Computed values

TiFeCl6 (R3), sheet, 1 layer | rev-vdW-DF2 | net magnetic moment 0.50 μB per atom
MgPbC2N4 (#12) | PBE | lattice constant a 10.01 Å | lattice constant b 3.559 Å | lattice constant c 6.513 Å
InGa2Al2As5 (#160), (11-20) surface, 4.1 Å thick film | PBE | electron affinity 3.62 eV
YSc2N3 (C2/m), O substituting for N (site 3 of 4), 1 in 12 | MACE-MPA-0 (machine-learned potential) | substitution energy -3.49 eV
SrBiSbO6 (#149) | r2SCAN | hole mass (harmonic mean over directions) 4.041 m_e | shear modulus (Hill average) 43.23 GPa | Young's modulus (Hill average) 112.0 GPa | highest zone-centre vibration of the computed cell 642.6 cm⁻¹ | energy of mixing from SrBi2O6 and SrSb2O6 in the P-31m structure 3.962 meV/atom | Poisson's ratio (Hill average) 0.296
zinc-blende CdTe, (110) surface, 7.0 Å thick film | LAK | ionization potential 5.48 eV [expt.: ionisation energy 5.8 eV ((110) face)]
Ga2PN (P3m1) | PBE (remark: doubtful: the cell and its end members may not have kept one structure) | energy of mixing from GaN and GaP in the P63mc structure 261.7 meV/atom
corundum-type In2O3 (R-3c), (10-11) surface, 4.6 Å film | PBE | ionization potential 5.86 eV [expt.: In2O3 (Ia-3): ionisation energy 8.15 eV]
HfTiGe2 (Amm2) | PBEsol | volume 17.0 Å³ per atom
ordered W0.25Mo0.75Te2 (#44) | PBE0 | calculated widest gap near the Fermi level 1.857 eV | calculated gap between filled and empty levels 1.857 eV
B6N5P (#146), neutral P on the B site (site 1 of 4), 48-atom supercell, elemental reference states | SevenNet-l3i5 (machine-learned potential) | formation energy 4.51 eV
Hf5Zr2N7 (#71) | LDA | density of states within about 0.4 eV of the Fermi level 0.303 states/eV per atom
rutile-type SiO2, (001) surface, 6.7 Å thick film | HSE06@PBE | ionization potential 8.26 eV [expt.: SiO2 (amorphous): ionisation energy 9.4 eV]
TiHfCN (#160) | PBEsol (remark: doubtful: it includes the strain energy of another functional's geometry) | formation energy -1.59 eV per atom
Ge2SSe (Pmc21), sheet, 1 layer | HSE06@PBE | calculated smallest direct gap 1.891 eV [expt.: bulk Ge2SSe (alloy, Pnma): smallest direct gap 1.38 eV (polarised absorption and photoreflectance)]
TiAl3 (#65), neutral Al on the Ti site, 36-site supercell | revTPSS | density of states within about 0.4 eV of the Fermi level 0.541 states/eV per atom